formula	symmetry	system	method	result	experimental value
MnFeNi6	P4/mmm	+1.5% biaxial strain in the (100) plane, other dimensions held	PET-OMat-S (machine-learned potential)	E_strain 5.929 meV per atom; average in-plane stress (σxx + σyy)/2 (tensile > 0) 5.535 GPa	-
Tb₂Co₂₁B₆	Fm-3m, no. 225	-	DFT-PBE	mean atomic volume 10 Å³ per atom	-
hcp Rh	P63/mmc	at 4.5 GPa	DFT-PBEsol	mean atomic volume 13 Å³ per atom	Rh (Fm-3m) at ambient pressure: volume 13.75 Å³/atom (diffraction)
delta-TaN	Fm-3m, no. 225	-	DFT-PBEsol	mean Fermi velocity ⟨vF⟩ 10.14 10⁵ m/s	-